| Compound | Symmetry | Case | Method | Remark | Average volume per atom [Å3/atom] | observed |
|---|---|---|---|---|---|---|
| Cu2CdGeS2Te2 | Ama2 | - | MACE-MPA-0 (machine-learned potential) | - | 24.7 | - |
| Zr3S4Te2 | P3m1 | at 1.5 GPa | rev-vdW-DF2 | - | 24.0 | - |
| scandium indium aluminum nitride Sc3InAl2N6 | Amm2, No. 38 | +1.2% uniaxial strain along [010] | PET-OMAD-S (machine-learned potential) | - | 10.6 | - |
| Fe2La3O3P2 | I4/mmm, No. 139 | - | GGA-PBEsol | - | 14.7 | - |
| K2NiF4-type Ca2GeO4 | I4/mmm, No. 139 | - | SCAN | - | 11.7 | Ca2GeO4 (Pnma): volume 14.46 Å³/atom (295 K, diffraction) |
| hafnium niobium carbide Hf5NbC3 | P31m, No. 157 | - | GGA-PBEsol | - | 15.6 | - |
| platinum boride Pt2B | Pnnm, No. 58 | at 4 GPa | optPBE-vdW | - | 13.3 | - |
| manganese aluminum silicide Mn2AlSi | I4/mmm, No. 139 | spins alternating (100) planes | r²SCAN | - | 13.0 | - |
| Al2GeIn2MgSe8 | Cm, No. 8 | - | GGA-PBEsol | - | 24.1 | - |
| Al4CdSb4Se | R3m, No. 160 | - | HSE | - | 29.3 | - |
| chalcopyrite CdP2Sn | - | - | PET-OMat-S (machine-learned potential) | - | 26.2 | - |
| calcium lanthanum nickel silicide CaLaNi2Si4 | Amm2, No. 38 | - | HSE12 | - | 17.2 | - |
| Br2Cl4CsIrRb | I-4m2, No. 119 | - | PET-OMat-S (machine-learned potential) | - | 32.5 | - |
| CoPt2Ni5 | I4/mmm | -1.5% uniaxial strain along [001] | GGA-PBEsol | - | 11.7 | - |
| V4WIr5 | P4/mmm | - | MACE-MPA-0 (machine-learned potential) | - | 14.1 | - |
| Cl | Cmce, No. 64 | at 1.5 GPa | DFT-LDA | doubtful: it relaxed to a cell whose proportions differ from the given one's by over 8% | 20.6 | Cl (Cmce) at ambient pressure: volume 29.05 Å³/atom (diffraction) |
| AlAsGaP | P3m1, No. 156 | -1.5% biaxial strain in the (0001) plane | BEEF-vdW | - | 21.8 | - |
| Ag3InGa2Se6 | C2/m | +3% uniaxial strain along [100] | r²SCAN | - | 21.4 | - |
| MnPtZn2 | P4/mmm | at 2.5 GPa | BEEF-vdW | - | 14.5 | - |
| HfAl2F8 | C2/m | -1% biaxial strain in the (010) plane | SevenNet-0 (machine-learned potential) | - | 13.6 | - |
| Fe8Ag intermetallic | I4/mmm, No. 139 | - | r²SCAN | - | 12.5 | - |
| FeMn2Pt3 intermetallic | P3m1, No. 156 | - | HSE | not the ground state | 15.1 | - |
| barium strontium oxide BaSrO2 | P4/mmm, No. 123 | - | GGA-PBEsol | - | 18.9 | - |
| silver titanium fluoride Ag2TiF6 | P-31m, No. 162 | - | r²SCAN | - | 14.4 | - |
| RhIn2 intermetallic | Fddd, No. 70 | - | PET-MAD-S 1.6 (machine-learned potential) | - | 19.6 | - |
| Ag2O3Si | P212121, No. 19 | -1.6% uniaxial strain along [010] | r²SCAN | - | 13.4 | unstrained Ag2O3Si (P212121): volume 13.35 Å³/atom (diffraction) |
| HfZrVTe6 | R3 | - | r²SCAN+D3(BJ) | - | 28.8 | - |
| Cu6Fe2SnS8 | P-4m2 | - | MACE-MPA-0 (machine-learned potential) | not the ground state | 18.1 | volume 18.22 Å³/atom (diffraction) |
| cobalt iodide CoI3 | C2/m, No. 12 | - | rev-vdW-DF2 | - | 30.4 | - |
| C8H6S2 | P21/c | +1.5% uniaxial strain along [001] | rVV10 | - | 11.5 | unstrained C8H6S2 (P21/c): volume 11.85 Å³/atom (173 K, diffraction) |
| anticotunnite GeMg2 | - | -0.8% biaxial strain in the (001) plane | r²SCAN | - | 19.6 | - |
| lithium zinc oxide Li10Zn4O9 | P42/nmc, No. 137 | +1.5% biaxial strain in the (001) plane | HSE | - | 9.6 | - |